Computed values

RuSe2 (Pnnm) by DFT-PBE → cell volume per atom 18.7 Å^3/atom [measured: RuSe2 (Pa-3): volume = 17.41 Å³/atom (diffraction)]
Al5BN6 (P-62m) by vdW-DF-C09 (remark: doubtful: it includes the strain energy of another functional's geometry) → enthalpy of formation -1.15 eV atom⁻¹
CoCrCl6, sheet by DFT (LDA) → maximum local spin moment 2.590 μB
CuInSe2 (R3m), (11-20) facet, 8.2 Å film by PET-OMat-S (machine-learned potential) → γ_surf 0.28 J/m²
BaSb2O6 (P-31m), (11-20) facet, 5.4 Å film by DFT (r2SCAN) → EA 3.19 eV
BeZn2S2Se (P3m1) by PET-OMat-S (machine-learned potential) → enthalpy of formation -0.77 eV atom⁻¹
half-Heusler ZrCoSb by DFT-PBEsol → cell volume per atom 18.2 Å^3/atom
C (Fd-3m), (111) surface, 10.3 Å film, hydrogen-capped by DFT-PBEsol → film thickness t between the outermost non-hydrogen atom centers 8.685 Å, smallest separation between two non-hydrogen atoms 1.531 Å
In3Ga2AlN6 (P3m1), Fe substitutional on Ga (FeGa) (site 2 of 2), 1 in 6 by r2SCAN+rVV10 → calculated widest DOS gap near the Fermi level E_F 0.385 eV, calculated gap between the highest occupied and lowest unoccupied levels 0.385 eV
Co2ZrSi2 (I4/mmm), neutral Co vacancy, 25-atom cell, from the pure elements by MACE-MPA-0 (machine-learned potential) → ΔE_f 1.68 eV
MgZnO2 (P3m1), (11-20) facet, 8.2 Å film by PBE+D3 → E_vac − E_VBM 5.73 eV
MgCuAs (P4/nmm), Ni substituting for Cu, 1 in 8 by SevenNet-0 (machine-learned potential) → substitution energy E_sub -0.43 eV
chalcopyrite AgGaS2 (I-42d) by HSE06@PBE → calculated lowest direct bandgap 2.168 eV [measured: band gap = 2.7 eV (chalcopyrite, 298 K)]
TeSO6 (R-3), vanadium substitutional on Te, 1 in 4 by DFT-PBEsol → a-axis lattice constant 4.638 Å, lattice constant c 12.19 Å, ⟨d⟩ from the doped site to its 6 NNs 1.894 Å, volumetric strain based on volume per atom -0.651 %
GeSiO4 (P21/c), (010) facet, 6.5 Å film by DFT-PBEsol → γ_surf 1.17 J/m²
wurtzite SiGe (P63mc), (10-10) facet, 10.3 Å film, hydrogen-capped by PBE0@PBE → calculated bandgap 2.07 eV [measured: Si0.5Ge0.5 (alloy, amorphous): optical gap = 1.43 eV (film, hydrogenated a-Si,Ge:H, about 50 at.% Ge, magnetron sputtered, Tauc plot)]